formula & symmetry & case & method & remark & average volume per atom [Å3/atom] & experiment \\
\hline
β-HgS & F-43m & - & WC & - & 26 & volume = 25.05 Å³/atom (diffraction) \\
cubic HfAg$_4$Zn & F$\bar{4}$3m, cubic & - & SOGGA & - & 17 & - \\
cubic K$_2$LiGaF$_6$ & Fm$\bar{3}$m, cubic & - & PBEsol & - & 13 & - \\
orthorhombic NbIr$_2$Co & Ama2, orthorhombic & - & r2SCAN & - & 14 & - \\
tetragonal HgAt$_2$ & I$\bar{4}$2d, tetragonal & - & LDA & - & 41 & - \\
orthorhombic MgAgZn$_2$Te$_4$ & Ama2, orthorhombic & - & HSEsol & - & 30 & - \\
BaTiSe3 & P63/mmc & - & optPBE-vdW & - & 26 & - \\
trigonal Ta$_3$Zr$_2$CN$_4$ & P3m1, trigonal & - & HSE06 & - & 11 & - \\
rhombohedral ScInGaCrO$_6$ & R3, rhombohedral & - & HSE06 & - & 11 & - \\
orthorhombic Fe$_8$Rh$_3$Pd$_2$Ni$_3$ & Amm2, orthorhombic & - & r2SCAN & doubtful: it relaxed to a cell whose proportions differ from the given one's by over 8% & 13 & - \\
monoclinic PbGeBr$_4$ & C2/m, monoclinic & - & LDA & - & 30 & - \\
trigonal In$_7$GaSe$_5$S$_3$ & P3m1, trigonal & P = 1.5 GPa & rVV10 & - & 28 & - \\